Simulation summary

RhPtSn intermetallic in Pnma, #62 was studied in r²SCAN, where its volume equals 16.4 A^3/atom.
Within r²SCAN, Co2NiBe2B in Cmcm is found to have a volume of 8.6 A^3/atom.
As measured, BaAlGeH (P3m1) has a volume of 21.32 Å³/atom (300 K, diffraction). BaAlGeH in P3m1 was studied in r²SCAN, where its volume equals 21.5 A^3/atom.
Within r²SCAN, the aluminum zirconium nitride Al8Zr2N9 in P3m1, #156 is found to have a volume of 11.4 A^3/atom.
Experiment gives Na3PS4 (P-421c) a volume of 21.44 Å³/atom (300 K, diffraction). Within r²SCAN+rVV10, Na3PS4 in Pmn21, #31 is found to have a volume of 25.4 A^3/atom.
InI2Br in I4/mmm, #139 was studied in r²SCAN+rVV10, where its volume equals 36.8 A^3/atom.
Within r²SCAN, KBi2SbO6 in R3, #146 is found to have a volume of 16.1 A^3/atom.
the lutetium boride LuB4 in P4/mbm, #127 was studied in r²SCAN, where its volume equals 9.8 A^3/atom.
Within PBEsol, the titanium indium hydride Ti7InH2 in P-6m2, #187 is found to have a volume of 14.0 A^3/atom.
In the lab, AuIn2 (Fm-3m) shows a volume of 22.91 Å³/atom (diffraction). AuIn2 intermetallic in Fm-3m, #225 was studied in r²SCAN, where its volume equals 23.6 A^3/atom.
Within r²SCAN, the strontium silver antimonide SrAg2Sb2 in I4/mmm, #139 is found to have a volume of 26.3 A^3/atom.
the potassium tin nitride KSnN in P63mc, #186 was studied in optB86b-vdW, where its volume equals 20.5 A^3/atom.
Within r²SCAN, the yttrium zirconium telluride Y3ZrTe4 in Pm-3m, #221 is found to have a volume of 28.7 A^3/atom.
Within r²SCAN+D4, As2O3Te2Cl8 in I-4, #82 is found to have a volume of 27.1 A^3/atom.
Within r²SCAN, Cu2BeSiO4 in C222, #21 is found to have a volume of 10.5 A^3/atom.
Within rev-vdW-DF2, GaOF in Pmn21 is found to have a volume of 10.8 A^3/atom.
In3SCl in R3c was studied in r²SCAN+rVV10, where its volume equals 30.2 A^3/atom.
Pd2Al intermetallic in Pnma, #62 was studied in r²SCAN, where its volume equals 14.3 A^3/atom.
Within r²SCAN+rVV10, LiGeSbTe3 in Cc, #9 is found to have a volume of 28.2 A^3/atom.
Rb2HgZnP2 in P-6m2 was studied in r²SCAN+rVV10, where its volume equals 27.7 A^3/atom.
Experiment gives K2Sn2O3 (R-3m) a volume of 21.28 Å³/atom (diffraction). rhombohedral K2Sn2O3 in R-3m, #166 was studied in r²SCAN+rVV10, where its volume equals 20.7 A^3/atom.
Within r²SCAN+rVV10, the indium chromium telluride InCrTe3 in R3c, #161 is found to have a volume of 28.4 A^3/atom.
Within r²SCAN, LiFeSi in P21/m is found to have a volume of 13.6 A^3/atom.
RbTlO2 in R-3m was studied in HSE06, where its volume equals 16.7 A^3/atom.
When NaBiO2 (C2/c) is measured, the volume is 15.60 Å³/atom (diffraction). Within r²SCAN, NaBiO2 in C2/c is found to have a volume of 15.5 A^3/atom.
Within r²SCAN, alpha-Rh2As is found to have a volume of 15.4 A^3/atom.
When Rb2CaH4 (I4/mmm) is measured, the volume is 21.57 Å³/atom (diffraction). the rubidium calcium hydride Rb2CaH4 in I4/mmm, #139 was studied in r²SCAN, where its volume equals 21.3 A^3/atom.
Within r²SCAN, the scandium germanide Sc5Ge3 in P63/mcm, #193 is found to have a volume of 20.1 A^3/atom.
Within r²SCAN+rVV10, the cesium beryllium chloride CsBe2Cl5 in P31m, #157 is found to have a volume of 24.0 A^3/atom.
In experiments on BiNbO4 (P-1), the volume is 13.55 Å³/atom (diffraction). BiNbO4 in Cmc21 was studied in HSE06, where its volume equals 14.0 A^3/atom.
Within PBEsol, ThIr2Be2 intermetallic in I4/mmm, #139 is found to have a volume of 15.2 A^3/atom.
MnCu2P2 in P-3m1 was studied in r²SCAN, where its volume equals 14.4 A^3/atom.